DFT results

With DFT-LDA, we obtain for monoclinic SnCdGe2O7 (C2, #5) ((001)-plane biaxial strain: -1.6%) a mean atomic volume of 12.5 A^3/atom.
With MACE-MPA-0 (machine-learned potential), we obtain for RuNbO4 (Cmmm) (+1.2% uniaxial strain along [100]) a mean atomic volume of 11.7 A^3/atom.
With EAM (force field), we obtain for tetragonal NiCo2Fe3 (P4/mmm, #123) a bulk modulus B_0 of 166 GPa.
With EAM (force field), we obtain for Au3Pd2Cu2Al2 (P3m1) a mean atomic volume of 15.6 A^3/atom.
With DFT (PBEsol), we obtain for pyrite-type ZnSe2 (Pa-3) an a-axis lattice constant of 6.243 angstrom, a mass density of 6.096 g/cm³, a mean nearest-neighbour (NN) spacing of 2.460 angstrom, a minimum first-shell coordination distance d_min of Zn of 2.621 angstrom and a maximum first-shell bond length around zinc of 2.621 angstrom. Experiment gives it a = 6.293 Å.
With DFT (PBEsol), we obtain for orthorhombic Sn2PbSrO6 (Amm2, #38) a mean atomic volume of 13.5 A^3/atom.
With PBE+D3(BJ), we obtain for In3GaSe3S (P3m1) (+1% biaxial strain in the (0001) plane) an a-axis lattice constant of 3.959 angstrom, a lattice constant c of 16.32 angstrom, a mass density of 5.121 g/cm³, a mean nearest-neighbour (NN) spacing of 2.591 angstrom, a minimum first-shell coordination distance d_min of S of 2.552 angstrom and a maximum first-shell bond length around sulfur of 2.552 angstrom.
With DFT (PBE), we obtain for Fe2OF3 (Cmcm) (-0.5% biaxial strain in the (001) plane) (remark: not the ground state) a DOS near E_F (about ±0.4 eV) of 0.690 states/eV per atom, a degree of spin polarisation around E_F of -81.82 %, a largest local spin magnetic moment μ_spin of 3.953 Bohr magnetons, an energy difference ΔE with respect to the unstrained lattice of 0.430 meV/atom and a mean in-plane stress σ_∥ (positive = tensile) of -0.749 GPa.
With DFT (PBE), we obtain for HfTiV2N4 (P2/m) (+3% biaxial strain in the (001) plane) a DOS near E_F (about ±0.2 eV) of 0.563 states/eV per atom.
With GW (G0W0 from LDA), we obtain for wurtzite MgO (P63mc) a calculated lowest direct band-gap energy E_dir of 5.840 eV. As measured, MgO (Fm-3m) has a band gap of 7.7 eV (approximate).
Calculations on rutile niobium dioxide (under an applied pressure of 6 GPa) with SevenNet-l3i5 (machine-learned potential) yield a mean atomic volume of 11.9 A^3/atom. Experiment gives NbO2 (I41/a) at ambient pressure a volume of 11.72 Å³/atom (diffraction).
Calculations on a sheet of ZrSSe (-1.5% biaxial strain in its plane) with r2SCAN meta-GGA (remark: doubtful) yield a CBM depth below vacuum of 5.15 eV.